When ThMn7Pt23Au in Amm2 is calculated with r²SCAN, the V/N is 15.6 Å3/atom. We ran r²SCAN on the monoclinic Si3O3N2 (100) surface in Cc and found that its γ_surf is 2.57 J/m^2. When orthorhombic BeV2Ta3Si3 in Pnma is calculated with r²SCAN, the V/N is 14.1 Å3/atom. In the lab, MnTe2 (Pa-3) shows a volume of 27.89 Å³/atom (diffraction). We ran r²SCAN on orthorhombic MnTe2 in Pnnm and found that its V/N is 28.6 Å3/atom. When the monoclinic Sr4GeTe2 (110) surface in Cc is calculated with r²SCAN+rVV10 (remark: may be polar), the γ_surf is 0.66 J/m^2. When orthorhombic K2N2O5 in Pmc21 is calculated with derived from HSE06, and from the study of self-trapping (r²SCAN, with the carrier's self-interaction removed), with any spin-orbit correction, the theoretical separation of the self-trapped hole level from the CBM (any SOC correction included in the gap) is 0.90 eV. When hexagonal V3LaO9 in P63/m is calculated with r²SCAN, the calculated density is 3.37 g/cc, the E_hull (compound itself excluded from the hull) is 98 meV per atom and the cohesive energy (E_coh) is 6.10 eV/atom. We ran r²SCAN on rhombohedral PdCd16Te16 in R3m and found that its bulk modulus is 41 GPa.